Computed values

Formula	Space group	Case	Theory	Average volume per atom [Å³/atom]	experimental value
Pr2Rh3Ge	R-3m, No. 166	-	r2SCAN	18.8	-
cadmium aluminum oxide	R3m, No. 160	no spin	r2SCAN	10.8	-
Zr4CuP	P4/mcc, No. 124	-	r2SCAN	18.9	-
Zr8C2N	C2/m, No. 12	-	r2SCAN	18.3	-
ScTe2	Pnma, No. 62	-	r2SCAN+rVV10	31.2	-
In2AsSe	P4/mmm, No. 123	-	PBEsol	23.2	-
ordered Sr0.5Ca0.5Al2	F-43m, No. 216	-	r2SCAN	22.4	-
KGeON	Pca21, No. 29	-	r2SCAN	15.2	-
Ho2NiSb4	P-4m2, No. 115	-	r2SCAN+rVV10	24.2	-
Sc3Ni	Pnma	-	r2SCAN	20.5	-
Sb2S	P-3m1, No. 164	-	r2SCAN+D4	27.7	-
In23Se28	Cm	-	r2SCAN+rVV10	25.9	-
ordered Mg0.5Cd0.5Br2	R-3m, No. 166	-	HSEsol	29.0	-
Ta4AlC3	P63/mmc, No. 194	-	r2SCAN	12.8	volume = 12.64 Å³/atom (293 K, diffraction)
Ti3Tc2Ga	P4/mmm, No. 123	-	r2SCAN	15.1	-
RuIr2Te6	C2/m	-	r2SCAN	24.0	-